Computed values

Within HSE, YZr2Zn (110) in P4mm, No. 99 (t_film = 4.6 Å) is found to have an electron work function of 3.55 eV.

Within r²SCAN, the (0001) surface of VPt3 in P63/mmc (6.7 Å film) is found to have an electron work function of 5.37 eV.

Fe4Pd5 (110) in I4/mmm, No. 139 (t_film = 11.3 Å) was studied in HSE12 (remark: doubtful: the cells may be in different spin or electronic states, so their differences needn't come from the stated change), where its electron work function equals 4.19 eV.

Ti4SnC2Se (11-20) in P-6m2, No. 187 (t_film = 8.0 Å) was studied in LDA, where its electron work function equals 4.09 eV.

Within HISS, the (001) surface of LiO2 in Pa-3 (12.0 Å film) is found to have an electron work function of 6.39 eV.

The (110) surface of InGa2Sb3 in C2221 (12.0 Å film) was studied in r²SCAN, where its electron work function equals 4.28 eV.

rock-salt tantalum carbide (001) in Fm-3m, No. 225 (t_film = 8.9 Å) was studied in r2SCAN+rVV10, where its electron work function equals 3.54 eV. Experiment gives it a work function of 4.3 eV ((001) face, experiment quoted from Aizawa).

stannite-type Cu2HgGeS4 (100) (t_film = 8.2 Å) was studied in HSE, where its electron work function equals 6.18 eV.

Ca2CuAl3 (10-10) in P6_3/mmc, No. 194 (t_film = 14.5 Å) was studied in r²SCAN, where its electron work function equals 2.93 eV.

Within HSE, Ta2MoN3 (10-10) in P-62m, No. 189 (t_film = 13.4 Å) is found to have an electron work function of 4.73 eV.

Within r2SCAN+SOC, the (10-10) surface of MgYAl in P63/mmc (8.7 Å film) is found to have an electron work function of 3.57 eV.

The (10-10) surface of NbCu2 in P6/mmm (11.0 Å film) was studied in r²SCAN, where its electron work function equals 5.13 eV.

The (11-20) surface of La2CuZnSi2 in P-6m2 (8.3 Å film) was studied in r²SCAN, where its electron work function equals 3.45 eV.

The (010) surface of WIrRh in P21/m (6.5 Å film) was studied in r²SCAN, where its electron work function equals 5.01 eV.

AuCu (110) in Pm-3m, No. 221 (t_film = 8.6 Å) was studied in HSE, where its electron work function equals 4.96 eV.

La3CoGa3Ge2 (10-10) in P-62m, No. 189 (t_film = 12.4 Å) was studied in HSE (remark: doubtful), where its electron work function equals 2.64 eV.

The (11-20) surface of NiAl5 in P-3m1 (8.4 Å film) was studied in r²SCAN, where its electron work function equals 4.04 eV.

Fe8Pt (100) in I4/mmm, No. 139 (t_film = 8.6 Å) was studied in HISS, where its electron work function equals 3.73 eV.

The (100) surface of UIr2Si2 in P4/nmm (4.1 Å film) was studied in GGA-PBEsol (remark: not the ground state), where its electron work function equals 3.62 eV.

Y2Hf2Ir3 (10-11) in R-3m, No. 166 (t_film = 7.8 Å) was studied in HISS, where its electron work function equals 3.02 eV.

A film with its surfaces parallel to the (001) planes of InSn2 (film thickness ~7 Å) was studied in vdW-DF3-opt1, where its electron work function equals 4.13 eV.

HgSnBi2 (11-20) in R-3m, No. 166 (t_film = 4.4 Å) was studied in r2SCAN+rVV10 (remark: doubtful), where its electron work function equals 4.54 eV.

RhPtCu2 (11-20) in R3m, No. 160 (t_film = 8.0 Å) was studied in r²SCAN, where its electron work function equals 4.69 eV.

The (10-10) surface of Bi2AsSe in R-3m (10.6 Å film) was studied in HISS, where its electron work function equals 4.23 eV.